DFT results

* tetragonal Ba3ClF5 (P4/mmm, No. 123): DFT (r2SCAN) magnetic moment 0.0 μB/atom
* L21 TmPd2In: DFT (r2SCAN) (remark: 4f moments left out) magnetic moment 0.0 μB/atom
* orthorhombic NdPO4 (C222, No. 21): DFT (r2SCAN) (remark: 4f moments left out) magnetic moment 0.0 μB/atom
* orthorhombic Ac2Ir5B4 (Fmmm, No. 69): DFT (PBE) magnetic moment 0.0 μB/atom
* WS2, doped with 10^20 cm⁻³ Nb, grown at 1100 °C with anion share 0.65: r²SCAN (remark: in holes, at the solubility limit) log10 of the doping limit per cm³ 20.78
* trigonal Ga5Al(BO3)6 (P-3, No. 147): DFT (r2SCAN) formation energy -2.4 eV/atom
* PbGeTe2 (R3m), (10-17) surface: r²SCAN+rVV10 surface energy 0.4 J/m2
* triclinic SnMoO5 (P-1, No. 2): DFT (r2SCAN) formation energy -1.9 eV/atom
* Al2TeSe2 (I41md): r²SCAN+rVV10 magnetic moment 0.0 μB/atom
* Si: silicon with 3 N added, in charge state −1, structure e4231c: PBEsol energy from the start -4.64 eV
* cadmium thiogallate (CdGa2S4): DFT (PBEsol) formation energy -0.7 eV/atom
* tetragonal DyNi2Sb2 (P4/nmm, No. 129), (101) surface: DFT (r2SCAN) (remark: on (101), nearest to Ni) energy of CH4's fragments side by side in r2SCAN -0.62 eV
* triclinic Hg2CrO5 (P-1, No. 2): r²SCAN+U+rVV10, harmonic lowest optical phonon at Γ (negative if imaginary) by r2SCAN+U 43 cm⁻¹, highest phonon at Γ without the LO shift by r2SCAN+U 937 cm⁻¹, lowest phonon among the waves that double the cell (negative if imaginary) by r2SCAN+U 12 cm⁻¹, most imaginary phonon (negative, or 0 if there is none) by r2SCAN+U 0 cm⁻¹, top of the phonon spectrum by r2SCAN+U 974 cm⁻¹, mean phonon frequency by r2SCAN+U 337 cm⁻¹
* orthorhombic K2Zn3S4 (Ibam, No. 72): hybrid DFT (HSE06) calculated least direct gap 3.81 eV [experiment: K2Zn3S4 (P2/c): band gap = 3.7 eV (powder, diffuse reflectance)]
* Li3OI (Pm-3m): r²SCAN+rVV10 density 3.90 g/cm³, energy above competing phases 104 meV/atom, cohesive energy 3.48 eV/atom
* AlN: AlN with 1 O and 2 Si added, and 2 Al removed, in charge state −2, structure e42598: PBEsol energy from the start -0.59 eV
* PbMo6S8 Chevrel phase, (10-11) surface: DFT (r2SCAN) surface energy 0.5 J/m2
* tetragonal Cs2Pt5GaP2 (I4/mmm, No. 139), NSP calculation: r²SCAN+rVV10 volume 25 Å³/atom
* ErIr4B4 (P42/nmc): DFT (r2SCAN) volume 12 Å³/atom
* hexagonal ScMgGa (P-62m, No. 189), (20-21) surface: DFT (PBE) surface energy 1.2 J/m2
* hexagonal TbRhTl (P-62m, No. 189), (11-21) surface: RPBE adsorption energy of C by RPBE 2.74 eV
* ⅔ H + ⅓ I on Ge(111): DFT (PBEsol) (remark: counted from the hydrogen-terminated face) added surface stress -0.00901 N/m
* ZrO2: monoclinic ZrO2 with 1 Cl, 1 Nb and 1 O added, and 1 Zr removed, structure 04587a: PBEsol energy from the start 1.09 eV
* rhombohedral Mg3AlP3 (R3m, No. 160): DFT (r2SCAN) magnetic moment 0.0 μB/atom